Simulation summary

1. HfSnO$_{4}$ in P$\bar{4}$m2: rSCAN theoretical band gap 2.28 eV
2. ReWS$_{3}$Se in P3m1: HSE06 theoretical band gap 0.00 eV
3. PtInSn in F$\bar{4}$3m: revPBE theoretical band gap 0.00 eV
4. wurtzite AlN in P6$_{3}$mc: r2SCAN theoretical band gap 4.53 eV [experimental value: band gap 6.2 eV (2H, 300 K)]
5. PtSe$_{2}$, two-dimensional crystal: PBE theoretical band gap 1.38 eV
6. GaS in R-3m, -1% uniaxial strain along [1-100]: HSE06@PBE theoretical band gap 2.27 eV [experimental value: GaS (3-layer polytype, R-3m): band gap 2.55 eV (film, room-temperature photoluminescence)]
7. MgHfB4 in Pmmm: PBEsol theoretical band gap 0.00 eV
8. ScAuGe in P6$_{3}$mc, external pressure of 5 GPa: PBE+SOC theoretical band gap 0.00 eV
9. Pb$_{3}$SnHf$_{2}$O$_{9}$ in P4/mmm: r2SCAN theoretical band gap 2.98 eV
10. ordered Cd$_{0.8}$Hg$_{0.2}$S$_{0.2}$Se$_{0.8}$ in R3m: PBEsol theoretical band gap 0.00 eV
11. CuAu-ordered GaP$_{0.5}$As$_{0.5}$ in P$\bar{4}$m2, +0.5% (001) biaxial strain: HSE06@PBE theoretical band gap 1.52 eV [experimental value: unstrained GaP0.5As0.5 (alloy, F-43m): band gap 2.0 eV (300 K)]
12. ordered LiTa$_{0.5}$Nb$_{0.5}$S$_{3}$ in R3: HSE06@PBE theoretical band gap 1.41 eV
13. ordered BaHf$_{0.5}$Zr$_{0.25}$Ti$_{0.25}$O$_{3}$ in I4mm, -1.5% strain along the [100] axis, no transverse cell relaxation: PBE theoretical band gap 2.67 eV
14. Y2InAlN4 in P3m1: GW (G0W0@PBE) theoretical band gap 1.84 eV
15. calcite-type manganese carbonate: LDA+U theoretical band gap 3.62 eV
16. Pb2FeTaO6 in Pmm2: r²SCAN+rVV10 (remark: not the ground state) theoretical band gap 0.00 eV
17. ordered In$_{0.5}$Al$_{0.5}$N in P3m1, ε_[0001] = +1.5%, uniaxial: r2SCAN theoretical band gap 0.92 eV [experimental value: In0.5Al0.5N (alloy, wurtzite, P63mc): optical gap 2.56 eV (film, sputtered on sapphire, degenerate n-type 10^20-10^21 cm-3, Burstein-Moss shifted)]
18. Ga$_{2}$AlPAs$_{2}$ in Imm2, ε_[001] = -1.2%, uniaxial: r2SCAN theoretical band gap 1.68 eV
19. ordered In$_{0.75}$Ga$_{0.25}$Se, two-dimensional crystal, biaxial strain ε$_{∥}$ = +1%: HSE06@PBE theoretical band gap 2.20 eV
20. wurtzite AlP in P6$_{3}$mc, (11$\bar{2}$0) plane strained biaxially by -3.6%, remaining dimensions unchanged: GW (G0W0@LDA) theoretical band gap 2.29 eV [experimental value: unstrained AlP (F-43m): band gap 2.4 eV (300 K)]
21. TaNbO5 in I4mm: r2SCAN theoretical band gap 1.75 eV
22. alpha-NaS: LDA theoretical band gap 0.67 eV
23. Hf$_{2}$ZrTi$_{3}$N$_{6}$ in Cm: PBEsol theoretical band gap 0.00 eV
24. WC-type TaAs: rSCAN theoretical band gap 0.00 eV
25. Mo$_{2}$SbS$_{2}$ in P2$_{1}$/m, (001) plane strained biaxially by -3%, remaining dimensions unchanged: PBEsol theoretical band gap 0.00 eV
26. InSbSe2Te, sheet, on the lattice of BiSbSe2Te: PBE theoretical band gap 0.70 eV
27. La$_{5}$YO$_{9}$ in P3m1: HSE06@PBE (remark: doubtful) theoretical band gap 5.73 eV
28. Ta3Mo2VC6 in Pm: r2SCAN theoretical band gap 0.00 eV
29. ordered InSe$_{0.75}$S$_{0.25}$ in P3m1: HSE06@PBE theoretical band gap 0.99 eV
30. ordered Mg$_{0.5}$Cd$_{0.25}$Zn$_{0.25}$O in P4/mmm: LDA (remark: doubtful: the gap is so narrow that the bands may be crossed or inverted) theoretical band gap 0.08 eV
31. La2YScO6 in P4/mmm, at 3 GPa: PBEsol theoretical band gap 1.79 eV
32. Ca$_{2}$TiTeO$_{6}$ in C2/m: PBEsol theoretical band gap 1.05 eV